DFT results

MACE-MPA-0 (machine-learned potential) gives IrZr (space group Pmma, No. 51) an atomic volume of 18.1 A^3/atom. Experimentally, IrZr (Pm-3m) has a volume of 18.26 Å³/atom (diffraction).
r2SCANh predicts that InSe (space group C2/m) (remark: doubtful: the k-points may have missed a band edge, or a crossing of bands) has a theoretical smallest direct gap of 2.172 eV. Measurements on InSe (layered) find a smallest direct gap of 1.42 eV (optical).
SCAN gives YSc2Al2N5 (space group C2/m) (+1% biaxial strain in the (001) plane, other dimensions held) a theoretical energy gap of 1.20 eV.
HSE06+D3 predicts that C2Cl16Si6 (space group P-1, No. 2) (at 4.5 gigapascals) has a lattice parameter a of 8.042 angstrom, a lattice parameter b of 8.411 angstrom, a lattice parameter c of 8.572 angstrom, a mass per unit volume of 2.552 g/cm^3, a mean distance to the closest neighbouring atom of 1.964 angstrom and a distance from silicon to the closest atom in its first coordination shell of 1.873 angstrom.
MS-PBEl predicts that PbSnTe2 (space group P4/mmm, No. 123) ((001)-plane biaxial strain: -1.5%) has an atomic volume of 32.2 A^3/atom.
DFT-LDA predicts that SSe5Sn2Ta (space group P3m1, No. 156) ((0001)-plane biaxial strain: -2.25%) has a density of states N(E) averaged over approximately EF ± 0.2 eV of 0.261 states/eV per atom.
DFT (PBEsol) predicts that Co5Pd2 (space group C2/m, No. 12) has a mass per unit volume of 10.27 g/cm^3, a mean distance to the closest neighbouring atom of 2.504 angstrom, a lattice parameter a of 8.082 angstrom, a lattice parameter b of 3.592 angstrom, a lattice parameter c of 5.722 angstrom and a β (conventional cell) of 98.81 degrees.
r2SCAN meta-GGA predicts that La2SiZn (space group P4/mmm, No. 123) has a Fermi velocity averaged over the Fermi surface of 3.463 10⁵ m/s.
r2SCAN meta-GGA predicts that NbWPtCu (space group Pmm2) (at 4 GPa) has an atomic volume of 14.8 A^3/atom.
DFT (PBEsol) gives Al2CuMo (space group P4/mmm, No. 123) ((100)-plane biaxial strain: -1.2%) a R at 589 nm of 48.22 %, a refractive index at a wavelength of 589 nm of 3.229, an imaginary refractive index (589 nm) of 2.657, a refractive index at a wavelength of 193 nm of 2.051 and an imaginary refractive index (193 nm) of 2.544.
HSE06 hybrid DFT gives Al3GaTi2 (space group R-3m, No. 166) a bulk modulus of 122 GPa.
DFT (PBEsol) gives wurtzite TeZn an atomic volume of 28.0 A^3/atom. Experiment gives it a volume of 27.59 Å³/atom (diffraction).
DFT (PBEsol) gives F6HgRb2 (space group Fm-3m, No. 225) (uniaxial [001] strain of -0.8%) (remark: doubtful: the average over energy may be far from the value at the Fermi level itself, and can even change the other way) a density of states N(E) averaged over approximately EF ± 0.2 eV of 0.982 states/eV per atom.
DFT (PBEsol) predicts that Mg2NiAl (space group P63/mmc) (-0.75% uniaxial strain along [1-100]) has an atomic volume of 16.4 A^3/atom.
DFT (PBEsol) predicts that In2SnSTe2 (space group P3m1) has an atomic volume of 27.3 A^3/atom.
HSE06 hybrid DFT gives Ge3Si5Ti4 (space group Cm, No. 8) an enthalpy of formation of -0.51 eV/atom.
r2SCAN meta-GGA gives Cs4HgP2 (space group R-3m, No. 166) a mass per unit volume of 4.152 g/cm^3, a mean distance to the closest neighbouring atom of 3.095 angstrom, a lattice parameter a of 6.223 angstrom, a lattice parameter c of 28.41 angstrom and an avg. 1NN shell distance (Cs site) of 3.981 angstrom.
r2SCAN meta-GGA gives wurtzite CdO (space group P63mc) (+2% uniaxial strain along [11-20]) (remark: without LO-TO splitting) a maximum zone-center phonon frequency (no LO-TO splitting) of 426 cm-1. In the lab, unstrained CdO (rocksalt, Fm-3m) shows a highest zone-centre phonon of 262 cm⁻¹ (infrared measurements).
DFT (PBEsol) predicts that As4Hf4IrRh3 (space group P-43m, No. 215) has a theoretical energy gap of 0.26 eV.
HSE06+D3 predicts that CBr2Se4 (space group Pna21) (+1.5% uniaxial strain along [010]) has a theoretical energy gap of 2.48 eV.
DFT (PBEsol) gives Ga3NBi2 (space group P4/mmm) (remark: without LO-TO splitting) a maximum zone-center phonon frequency (no LO-TO splitting) of 241 cm-1.
DFT (PBEsol) gives PdSiTe (space group Pca21) a bulk modulus of 113 GPa.
r2SCAN meta-GGA gives Co7Cr (space group P4/mmm, No. 123) ((001)-plane biaxial strain: +1.5%) (remark: doubtful) an atomic volume of 11.3 A^3/atom.
HSE06 hybrid DFT gives HfPbS3 (space group R-3, No. 148) ([11-20], [0001] shear strain component = +2.25%) a theoretical energy gap of 1.83 eV.
HSE06 hybrid DFT gives Be2CdMgSe4 (space group P3m1, No. 156) an enthalpy of formation of -0.90 eV/atom.
DFT (PBEsol) gives NiS6Ti3 (space group R-3, No. 148) an atomic volume of 16.0 A^3/atom. In experiments on it, the volume is 16.95 Å³/atom (diffraction).
vdW-DF predicts that Bi2Cd4O (space group I4/mmm, No. 139) has a density of states N(E) averaged over approximately EF ± 0.2 eV of 0.328 states/eV per atom.
r2SCAN meta-GGA predicts that CoCuTi (space group I4mm, No. 107) has an atomic volume of 12.7 A^3/atom.
DFT (PBEsol) gives CoOP (space group P2_13, No. 198) (remark: without LO-TO splitting) a maximum zone-center phonon frequency (no LO-TO splitting) of 705 cm-1.
r2SCAN meta-GGA gives FeSi2Ti2 (space group C2/m, No. 12) an enthalpy of formation of -0.65 eV/atom.
DFT (PBEsol) gives Bi3O16SbV4 (space group P2, No. 3) ((100)-plane biaxial strain: +0.8%) an elastic strain energy of 0.472 meV atom⁻¹ and a mean in-plane stress (negative in compression) of 1.014 GPa.
rVV10 predicts that C7H4Cl2O (space group P2_1, No. 4) (remark: without LO-TO splitting) has a maximum zone-center phonon frequency (no LO-TO splitting) of 3128 cm-1.